Calculations on dry ice (carbon dioxide) with rVV10 yield an electron band mass of 0.71 m₀.
With hybrid DFT (HSE06), we obtain for Ga₄Al₃SbAs₆ (space group R3m) a theoretical E_g^dir of 0.748 eV.
Calculations on Al5Ga3P4As4 (space group P1) (-4.5% uniaxial strain along [100]) with GFN1-xTB (tight binding) yield an elastic strain energy of 9.719 meV atom⁻¹ and a stress along the uniaxial loading direction (positive for tension) of -3.035 GPa.
With vdW-DF-cx, we obtain for tetragonal CHN (space group I4mm) a theoretical E_g^dir of 7.094 eV.
In experiments on Fe0.9Ge0.1 (α solid solution, Im-3m), the density is 7.97 g/cm³ (heat treated at 1000 C). With DFT-PBEsol, we obtain for Fe₉Ge (space group C2/m) (spin-paired calculation) (remark: doubtful: the cells may differ in a second way, such as a distortion that only some of them made, so their differences needn't come from the stated change) a theoretical density of 9.118 g/cm^3 and a nearest-neighbor distance averaged over all atoms of 2.268 Å.
Calculations on Au₈AgSn₂ (space group C2/m) with DFT-PBEsol yield an E_f of -0.05 eV/atom.
In experiments on unstrained KAuPSe3 (C2/m), the band gap is 1.93 eV (powder, 295 K, diffuse reflectance absorption edge). With hybrid DFT (HSE06), we obtain for KAuPSe₃ (space group C2/m) (under uniaxial strain of -1.2% in the [100] direction) a theoretical E_g^dir of 2.109 eV, an elastic strain energy of 0.120 meV atom⁻¹ and a stress along the uniaxial loading direction (positive for tension) of -0.199 GPa.
With SOGGA, we obtain for TiV₂CrN₄ (space group Imma) (Imma ordering, 62% unlike pairs) (remark: doubtful) a N(E) within ~0.4 eV of E_F of 0.620 states/eV per atom, an electron spin polarization in an energy window around E_F of -10.84 % and a largest local spin magnetic moment μ_spin of 2.070 Bohr magnetons.
With PBEsol+SOC, we obtain for MgMnW₂O₈ (space group P2) (parallel spin configuration) a net magnetic moment μ of 0.42 μB per atom.
With MACE-MPA-0 (machine-learned potential), we obtain for Li₂CsAsI₆ (space group R3̄) a single-crystal elastic constant C44 of 1.87 GPa, a Poisson's ratio ν_H in the Hill approximation of 0.295, a longitudinal sound velocity v_l (polycrystalline) of 1.882 km s⁻¹, a speed of sound (shear waves, polycrystal) of 1.015 km s⁻¹ and a Debye temperature (elastic) of 95.34 K.
With DFT (r2SCAN), we obtain for CrB-type zirconium monosilicide (under uniaxial strain of -2% in the [001] direction) a N(E) within ~0.2 eV of E_F of 0.248 states/eV per atom, an average Fermi velocity of 5.233 10⁵ m/s, an elastic strain energy of 4.491 meV atom⁻¹ and a stress along the uniaxial loading direction (positive for tension) of -4.197 GPa.
Experiment gives unstrained ZrO2 (monoclinic, P21/c) a smallest direct gap of 5.3 eV (electron energy loss spectroscopy). Calculations on ferroelectric orthorhombic zirconium dioxide (-1.5% equibiaxial strain in (010)) with revTPSS yield a theoretical E_g^dir of 4.241 eV.
With DFT (LDA), we obtain for c-zirconium(IV) nitride (space group I4̄3d) an E_f of -1.96 eV/atom.
Calculations on Ba2GaBi2 (space group Cmc21) with DFT-PBEsol yield a N(E) within ~0.2 eV of E_F of 0.381 states/eV per atom.
With BEEF-vdW, we obtain for KRhS₂ (space group R3m) a volume of 20.9 Å³ per atom.
With WC, we obtain for Fe2InGa3Se8 (space group C2) (no spin) a N(E) within ~0.4 eV of E_F of 0.959 states/eV per atom.